We ran PBE0@PBE on MoSeTe (P-6m2) and found that its calculated largest gap near EF is 1.733 eV and its calculated energy gap between occupied and unoccupied states is 1.733 eV.

We ran DFT-PBE on a neutral Ta vacancy in K2TaNbO6 (Fm-3m) (40-atom cell) (remark: doubtful: the moment doesn't fit the electron count, so bands are partly filled on this k-mesh) and found that its calculated largest gap near EF is 1.283 eV and its calculated energy gap between occupied and unoccupied states is 0.000 eV. In the lab, undoped KTa0.5Nb0.5O3 (alloy) shows a band gap of 3.6 eV.

We ran DFT-PBEsol on Ge4Si3 (Cm) and found that its calculated largest gap near EF is 0.426 eV and its calculated energy gap between occupied and unoccupied states is 0.426 eV.

We ran DFT-PBEsol on a Pb-on-Sc substitution in a sheet of ScSbS3 (25% Pb substitution) (remark: doubtful: the moment doesn't fit the electron count, so bands are partly filled on this k-mesh) and found that its calculated largest gap near EF is 0.792 eV and its calculated energy gap between occupied and unoccupied states is 0.000 eV.

When a neutral P-on-As antisite defect (site 2 of 3) in GaAl5P3As3 (P3m1) (supercell of 48 atoms) is calculated with DFT-HSE06, the calculated largest gap near EF is 1.954 eV and the calculated energy gap between occupied and unoccupied states is 1.954 eV.

When Ga substituting for Ge (4-fold site) in SnGe4SiN8 (C2/m) (1 in 8) is calculated with DFT-PBE, the calculated largest gap near EF is 1.576 eV and the calculated energy gap between occupied and unoccupied states is 0.000 eV.

We ran PBE0 on a neutral B monovacancy in zinc-blende boron phosphide (F-43m) (supercell of 54 atoms) (remark: doubtful: the moment doesn't fit the electron count, so bands are partly filled on this k-mesh) and found that its calculated largest gap near EF is 0.720 eV, its calculated energy gap between occupied and unoccupied states is 0.000 eV, its net spin magnetisation per cell is 1.25 μ_B and its maximum site-projected spin moment is 0.088 μ_B. When undoped BP (zincblende, F-43m) is measured, the band gap is 2.1 eV (300 K).

We ran PBE+D3(BJ) on PbSnO2 (P4/nmm) and found that its calculated largest gap near EF is 0.529 eV and its calculated energy gap between occupied and unoccupied states is 0.529 eV.

We ran DFT-HSE06 on Se substituting for N (site 6 of 8) in Ge3Si3N8 (Pm) (1 in 16) and found that its calculated largest gap near EF is 1.685 eV, its calculated energy gap between occupied and unoccupied states is 0.727 eV, its net spin magnetisation per cell is 0.998 μ_B and its maximum site-projected spin moment is 0.265 μ_B.

We ran DFT-HSE06 on a Co-on-Cu substitution in BiCuSeO (P4/nmm) (substitution level 1/8) (remark: doubtful) and found that its calculated largest gap near EF is 0.508 eV. Experimentally, undoped BiCuSeO (ZrSiCuAs type, P4/nmm) has a band gap of 0.82 eV.

When potassium tetrabromopalladate(II) (P4/mmm) is calculated with HSE03 (remark: doubtful), the calculated largest gap near EF is 2.350 eV. When it is measured, the optical gap is 1.82 eV (single crystal, 8 K, optical absorption).

When SnSe2O6 (P2_1/c) is calculated with DFT-PBE, the calculated largest gap near EF is 3.198 eV and the calculated energy gap between occupied and unoccupied states is 3.198 eV.

We ran PBE0@PBE on KLaO2 (R-3m) and found that its calculated largest gap near EF is 6.144 eV and its calculated energy gap between occupied and unoccupied states is 6.144 eV.

We ran DFT-PBEsol on Ga2AlN3 (Immm) and found that its calculated largest gap near EF is 1.316 eV and its calculated energy gap between occupied and unoccupied states is 1.316 eV. In the lab, Ga2AlN3 (alloy, P63mc) shows a band gap of 4.09 eV (film, photoluminescence peak).

We ran DFT-PBE on a neutral Ag monovacancy (8-fold site) in LiAg3O2 (Ibam) (supercell of 24 atoms) and found that its calculated largest gap near EF is 0.858 eV and its calculated energy gap between occupied and unoccupied states is 0.000 eV.

We ran PBE+D3 on MgInAlO4 (R3m) and found that its calculated largest gap near EF is 2.612 eV and its calculated energy gap between occupied and unoccupied states is 2.612 eV.

We ran DFT-PBE on a Se-on-Cl substitution in cesium hexachloroplatinate (Fm-3m) (substitution level 1/24) and found that its calculated largest gap near EF is 0.824 eV and its calculated energy gap between occupied and unoccupied states is 0.000 eV. In experiments on undoped Cs2PtCl6 (Fm-3m), the optical gap is 2.16 eV (powder).

We ran DFT-HSE06 on a Br-on-O substitution (site 1 of 4) in Lu2TaNbO8 (P2) (substitution level 1/16) and found that its calculated largest gap near EF is 3.222 eV, its calculated energy gap between occupied and unoccupied states is 1.858 eV, its net spin magnetisation per cell is 1 μ_B and its maximum site-projected spin moment is 0.400 μ_B.

We ran PBE0@PBE on Hf4SnGeSi2O16 (P-4m2) and found that its calculated largest gap near EF is 6.359 eV and its calculated energy gap between occupied and unoccupied states is 6.359 eV.

We ran DFT-HSE06 on Mn3O4 (I41/amd) and found that its calculated largest gap near EF is 2.182 eV, its calculated energy gap between occupied and unoccupied states is 2.182 eV and its maximum site-projected spin moment is 4.418 μ_B. Measurements on Mn3O4 (I41/amd) find an ordered moment of 4.65 μB (for Mn, the largest, on the Mn²⁺ site, at 4.2 K, by neutron diffraction).

When Ba2ZrTiO6 (Fm-3m) is calculated with LAK, the calculated largest gap near EF is 2.988 eV and the calculated energy gap between occupied and unoccupied states is 2.988 eV. Measurements on Ba2ZrTiO6 (alloy, Pm-3m) find a band gap of 3.3 eV (diffuse reflectance).

When a Se-on-S substitution in zinc-blende ZnS (substitution level 1/16) is calculated with DFT (LDA), the calculated largest gap near EF is 1.989 eV and the calculated energy gap between occupied and unoccupied states is 1.989 eV. Experimentally, undoped ZnS (zincblende, F-43m) has a band gap of 3.66 eV (300 K, direct).

When a Zn-on-Li substitution in ferroelectric lithium tantalate (R3c) (substitution level 1/14) is calculated with DFT-r2SCAN, the calculated largest gap near EF is 4.162 eV and the calculated energy gap between occupied and unoccupied states is 0.000 eV. As measured, undoped LiTaO3 (R3c) has a band gap of 4.7 eV.

When AlInGaPSb2 (P2_1) is calculated with B3LYP, the calculated largest gap near EF is 1.210 eV and the calculated energy gap between occupied and unoccupied states is 1.210 eV.